C7H5N3O6 (P-1): calculated and measured properties

### Volume
| source | value | notes |
|---|---|---|
| LDA | 9.438 Å³/atom | calculated |
| HSE06+D3 | 10.46 Å³/atom | calculated |
| r2SCAN+rVV10 | 9.95 Å³/atom | calculated |
| lab | 10.99 Å³/atom | 293 K, diffraction |